{"formula": "Ti3Si5Ge", "sg": "#5", "xc": "DFT (PBEsol)", "atomic volume [Å^3/atom]": 14}
{"formula": "Y4Ni4Ga", "sg": "#12", "xc": "MACE-MPA-0 (machine-learned potential)", "atomic volume [Å^3/atom]": 20}
{"formula": "ordered AgZn2Al0.5Ga0.5O4", "sg": "#38", "xc": "MACE-MPA-0 (machine-learned potential)", "atomic volume [Å^3/atom]": 13}
{"formula": "Mg2Pd5Au5", "sg": "C2/m", "xc": "SevenNet-l3i5 (machine-learned potential)", "atomic volume [Å^3/atom]": 17}
{"formula": "AuLi4", "sg": "#87", "xc": "DFT (PBEsol)", "atomic volume [Å^3/atom]": 16}
{"formula": "KSn2Se4", "sg": "#8", "xc": "r2SCAN meta-GGA", "atomic volume [Å^3/atom]": 34}
{"formula": "Ti3Co2Cu3", "sg": "P-62m", "xc": "EAM (force field)", "atomic volume [Å^3/atom]": 14}
{"formula": "LuSc3Ge4", "sg": "#8", "xc": "DFT (PBEsol)", "atomic volume [Å^3/atom]": 19}
{"formula": "InSbS3", "sg": "#8", "xc": "HSE06+D3(BJ)", "atomic volume [Å^3/atom]": 22}
{"formula": "MgBePb2As4", "sg": "#82", "xc": "HSE06 hybrid DFT", "atomic volume [Å^3/atom]": 26}
{"formula": "HfZr5Sn2Ge", "sg": "Amm2", "xc": "DFT (PBEsol)", "atomic volume [Å^3/atom]": 21}
{"formula": "Sc4PtIn3", "sg": "P4/mmm", "xc": "MACE-MPA-0 (machine-learned potential)", "atomic volume [Å^3/atom]": 22}
{"formula": "VWFe2", "sg": "#123", "xc": "DFT (PBEsol)", "atomic volume [Å^3/atom]": 12}
{"formula": "CaC2N2S2", "sg": "#15", "xc": "r2SCAN meta-GGA", "atomic volume [Å^3/atom]": 17, "experiment": "volume 17.37 Å³/atom (diffraction)"}
{"formula": "LaSn", "sg": "#11", "xc": "MACE-MPA-0 (machine-learned potential)", "atomic volume [Å^3/atom]": 32}
{"formula": "Hf2NiGeSi", "sg": "#12", "xc": "DFT (PBEsol)", "atomic volume [Å^3/atom]": 16}
{"formula": "Li3Cu2O4", "sg": "C2/m", "xc": "DFT (PBEsol)", "atomic volume [Å^3/atom]": 10, "experiment": "volume 9.74 Å³/atom (diffraction)"}
{"formula": "Ba2CN2BrI", "sg": "#1", "xc": "HSE06 hybrid DFT", "atomic volume [Å^3/atom]": 30}
{"formula": "Nb2TaV2Al", "sg": "#12", "xc": "DFT (PBEsol)", "atomic volume [Å^3/atom]": 16}
{"formula": "Ti3Sn", "sg": "Cmcm", "xc": "DFT (PBEsol)", "atomic volume [Å^3/atom]": 17}
{"formula": "ZnSe", "sg": "Pmmn", "xc": "DFT (PBEsol)", "atomic volume [Å^3/atom]": 24, "experiment": "ZnSe (F-43m): volume 22.55 Å³/atom (diffraction)"}
{"formula": "Sn3Se2S4", "sg": "Cm", "xc": "rev-vdW-DF2", "atomic volume [Å^3/atom]": 24}
{"formula": "Mn2Fe4Ni", "sg": "#166", "xc": "MEAM (force field)", "atomic volume [Å^3/atom]": 12}
{"formula": "HfZrPt2GaBi", "sg": "#82", "xc": "r2SCAN meta-GGA", "atomic volume [Å^3/atom]": 21}